Simulation summary

GeTi3O8 in P312 by DFT-r2SCAN (remark: doubtful: the cells may differ in a second way, such as a distortion that only some of them made, so their differences needn't come from the stated change) -> hole effective mass mh* harmonically averaged over directions 2.452 m_e
Cd4SSe2Te in Cm, no. 8 by PET-OMAD-S (machine-learned potential) -> G_VRH 14.78 GPa, isotropic Young's modulus in the Voigt–Reuss–Hill (VRH) scheme 40.34 GPa, polycrystalline Poisson's ratio ν (Hill average) 0.365, aggregate compressional wave velocity VP 3.533 km/s, shear sound speed (polycrystalline) 1.630 km/s, θD from the mean sound velocity 178.7 K
TiSe2, sheet by HSEsol -> calculated band gap 1.29 eV
tetragonal BaTiO3 in P4mm, -0.8% uniaxial strain along [001] by DFT-HSE06 -> calculated minimum direct band gap 3.765 eV [measured: unstrained BaTiO3 (tetragonal, P4mm): smallest direct gap = 3.13 eV (single crystal, 298 K, from k^2 extrapolation, optical absorption edge)]
Sn2FeTaO6 in Fm-3m, no. 225 by DFT-PBE (remark: not the ground state) -> maximum atom-resolved spin moment 3.901 Bohr magnetons
HfZrTiN3 in I4mm, no. 107, under biaxial strain of +2.25% in the (100) plane, other dimensions fixed by DFT-PBEsol -> DOS within ~0.2 eV of EF 0.362 states/eV per atom, energy difference ΔE with respect to the unstrained lattice 20.55 meV per atom, mean in-plane normal stress in the tension-positive convention 12.93 GPa
CdZrNSb in P3m1 by DFT-PBE (remark: doubtful) -> DOS within ~0.2 eV of EF 0.072 states/eV per atom
ScNi3 in Pm-3m, no. 221 by DFT (LDA) -> atomic volume 11.7 Å³ per atom
rhombohedral V2O3 by DFT-r2SCAN -> maximum atom-resolved spin moment 1.209 Bohr magnetons [measured: ordered moment = 1.2 μB (for V)]
Sr2CaMoO6 in Fm-3m, no. 225, at 2 GPa by DFT-PBE -> calculated minimum direct band gap 2.184 eV [measured: Sr2CaMoO6 (P21/c) at ambient pressure: optical gap = 2.7 eV (at room temperature, from the onset of optical absorption)]
BaS in P63/mmc, started as NiAs type by PET-MAD-S 1.6+D3(BJ) (machine-learned potential) -> atomic volume 32.7 Å³ per atom [measured: BaS (Fm-3m): volume = 32.58 Å³/atom (diffraction)]
NbNO5 in P4/nmm by MACE-MPA-0 (machine-learned potential) -> bulk elastic modulus 121 GPa
InAlN2 in P-6m2, at 4 GPa by SCAN -> hole effective mass mh* harmonically averaged over directions 0.591 m_e
MgAg in R-3m, no. 166 by DFT-PBE -> DOS within ~0.2 eV of EF 0.320 states/eV per atom, mean magnitude of the group velocity on the Fermi surface 11.28 10⁵ m/s
Li2BiNbO6 in R-3, no. 148 by DFT-PBE -> effective mass of electrons 0.74 m_e
WMoSi4 in P2 by AM05 -> ΔEf -0.54 eV atom⁻¹
Ga2Al3 in C2/m, no. 12 by revPBE -> DOS within ~0.2 eV of EF 0.401 states/eV per atom
VSiC2 in P6_3mc, no. 186 by DFT-r2SCAN -> atomic volume 10.9 Å³ per atom
Ga2SeS in P3m1, no. 156, +2% [11-20] uniaxial strain by PBE+D3(BJ) -> hole effective mass mh* harmonically averaged over directions 0.269 m_e, energy difference ΔE with respect to the unstrained lattice 2.341 meV per atom, stress along the uniaxial loading direction (positive for tension) 1.715 GPa
rock salt YbS by DFT-PBE (remark: doubtful) -> mass per unit volume 7.548 g/cm^3, average nearest-neighbor distance 2.826 Å, lattice constant a 5.651 Å, average nearest-neighbor distance at the 6-coordinate S site 2.826 Å [measured: density = 7.38 g/cm³, a = 5.694 Å]
NaLaS2 in I4_1/amd, no. 141, initial space group I41/amd by DFT-PBEsol -> lattice constant a 5.731 Å, unit-cell parameter c 12.06 Å, mass per unit volume 3.789 g/cm^3, average nearest-neighbor distance 2.854 Å, closest interatomic contact involving lanthanum 2.849 Å
Zn5STe4 in R3m by DFT-PBEsol -> hole effective mass mh* harmonically averaged over directions 0.194 m_e
α-Ga2O3 in R-3c, -2.4% uniaxial strain along [11-20] by PET-OMAD-S (machine-learned potential) -> energy difference ΔE with respect to the unstrained lattice 4.823 meV per atom, stress along the uniaxial loading direction (positive for tension) -6.539 GPa
SrFe2P2 in I4/mmm, no. 139 by DFT-PBEsol -> mass per unit volume 5.470 g/cm^3, average nearest-neighbor distance 2.374 Å, lattice constant a 3.780 Å, unit-cell parameter c 11.10 Å, average nearest-neighbor distance at the 22-coordinate Sr site 3.410 Å [measured: a = 3.825, c = 11.612 Å (crystal structure determination)]